Calculated properties

## Dy2Pt4Ga3 (Cmce)
r2SCAN, Reuss's bound at 300 K results
B_R (300 K, r2SCAN): 141.2 GPa

## Tl2Zr(PO4)2 (P-3)
r²SCAN results
static relative permittivity: 14.2

## ordered BiI0.5Cl0.5 (C2/m), temperature: 600, bands: hse06, doping: 20
r2SCAN's bands fitted to HSE06's (with spin-orbit coupling) results
E_g used (HSE06+SOC, < 0 for band overlap): 0.02 eV

## HgPt2Se3 (P-3m1)
r²SCAN results
smallest principal value of ħω_p: 1.35 eV
luminous transmittance in daylight (200 nm film): 0.0 %

## Au2InGa2 (P6_3/mmc)
r²SCAN results
formation enthalpy: -0.27 eV atom⁻¹

## K2Cu2ZrS4 (C2/m)
r2SCAN+rVV10 results
volume: 20.4 Å³/atom

## 1T-hafnium(IV) selenide (P-3m1), temperature: 300
Boltzmann equation in PET-MAD, on a structure that the potential relaxed and DFT didn't results
mean lattice thermal conductivity κ_L at 300 K (BTE, machine learning potential): 6.11 W/(m·K)
κ_L along the highest-κ_L direction (BTE, MLIP, 300 K): 8.77 W/(m·K)
smallest eigenvalue of κ_lat (ML potential, phonon BTE, T = 300 K): 0.78 W/(m·K)
κ_L,max/κ_L,min at 300 K (MLIP, BTE): 11.23
isotopically pure mean κ_L at 300 K (MLIP, BTE): 6.17 W/(m·K)
average fractional linewidth Γ/ω at T = 300 K from the phonon BTE with an ML potential: 3.4 %

## Mg3TiC (P4/mmm)
r²SCAN results
formation enthalpy: -0.20 eV atom⁻¹

## PaTiTc2 (Fm-3m)
r²SCAN results
computed bandgap: 0.00 eV

## CaMoB4 (P6/mmm)
r²SCAN results
volume: 10.0 Å³/atom

## monoclinic barium bismuth oxide (C2/m)
HSE06 results
volume: 16.4 Å³/atom
measured: volume 16.42 Å³/atom (diffraction)

## Cs2SrTa2O7 (R-3m)
r²SCAN results
total magnetic moment per atom: 0.00 μB/atom

## CaTb4Si3O13 (P6_3)
r²SCAN results
calculated density: 6.22 g cm⁻³
E_compound − E_competing phases: -23 meV/atom

## Zr2AuIn (I4/mmm)
anisotropic Eliashberg theory in PBEsol results
critical temperature within the anisotropic Migdal–Eliashberg formalism: 1.7 K

## NaLuTi2O6 (Pmn2_1)
r²SCAN results
formation enthalpy: -3.30 eV atom⁻¹

## Cu2ZnSnS4 (copper zinc tin sulphide) (I-4)
HSE06 results
computed smallest valence-to-conduction band separation at the same k-point: 1.31 eV
computed band gap with SOC: 1.31 eV

## CsIn2As2 (I4/mmm)
PBE results
total magnetic moment per atom: 0.00 μB/atom

## Dy4O3Cl6 (P-31m)
r2SCAN+rVV10 results
volume: 21.9 Å³/atom

## LiMg3In2 (P-62m)
r²SCAN results
calculated density: 3.88 g cm⁻³
E_compound − E_competing phases: 60 meV/atom
cohesive energy per atom: 2.06 eV atom⁻¹
DOS at E_F: 0.32 per eV per atom

## Li2Cd2AsI3 (P-4m2)
HSE06 results
computed bandgap: 2.07 eV

## Pa5AlSb3 (P6_3/mcm)
r2SCAN+rVV10 results
modulus of rigidity (G): 66 GPa
modulus of elasticity: 165 GPa

## TaO2(CNO) (C2/m)
r2SCAN+rVV10 results
formation enthalpy: -1.28 eV atom⁻¹

## TlAu(CN)4 (C2/m), gap: HSE06, wavelength: 589, thickness: 500
r2SCAN with independent particles and HSE06's gap, at 589 nm results
index of refraction at λ = 589 nm (if hν is below the direct bandgap): 1.79
Δn at 589 nm (for hν < direct E_g): 0.316

## Cs2NaBiBr6 (Fm-3m)
PBEsol results
volume: 36.7 Å³/atom

## ScCuZnGa (F-43m)
r²SCAN results
calculated density: 6.70 g cm⁻³
E_compound − E_competing phases: 120 meV/atom
cohesive energy per atom: 3.41 eV atom⁻¹
DOS at E_F: 0.27 per eV per atom

## TiTc2 (I4/mmm)
r²SCAN results
calculated density: 9.23 g cm⁻³
E_compound − E_competing phases: 18 meV/atom
cohesive energy per atom: 6.14 eV atom⁻¹
DOS at E_F: 0.60 per eV per atom

## YbMg4S5 (R-3m)
r²SCAN results
volume: 18.5 Å³/atom

## InBi (P4/nmm)
r²SCAN results
phonon-limited resistivity at 300 K along the most conductive direction (r2SCAN): 40.65 uOhm cm
maximum-to-minimum directional resistivity ratio from the r²SCAN functional: 1.85
Ziman resistivity ρ_e-ph at T = 77 K (r²SCAN): 11.15 uOhm cm
temperature coefficient of resistivity (TCR) due to electron-phonon scattering at 300 K, calculated with r2SCAN: 0.338 % per K
τ_Drude (300 K, r2SCAN): 9.5 fs
intraband plasma energy at the r2SCAN level: 3.28 eV

## Sb(SO4)F (P-1)
r2SCAN+rVV10 results
calculated density: 4.08 g cm⁻³
cohesive energy per atom: 4.24 eV atom⁻¹

## AgMgScCl6 (P312)
r2SCAN+rVV10 results
formation enthalpy: -1.99 eV atom⁻¹

## ordered ScHf0.5Zr0.5Sb (P-4m2)
phonons alone in r2SCAN, at 300 K results
electron mean free path λ (300 K): 3.7 nm

## 2H-stannic sulfide (P-3m1)
r2SCAN+rVV10 results
computed monolayer E_g,dir − E_g: 0.26 eV
depth of the highest occupied state below the vacuum level in an isolated layer: 7.11 eV
vacuum level difference across the freestanding monolayer: 0.00 eV
computed band gap shift of the free-standing single layer relative to the bulk: 0.22 eV
net magnetic moment per unit area of a freestanding monolayer: 0 μB per nm²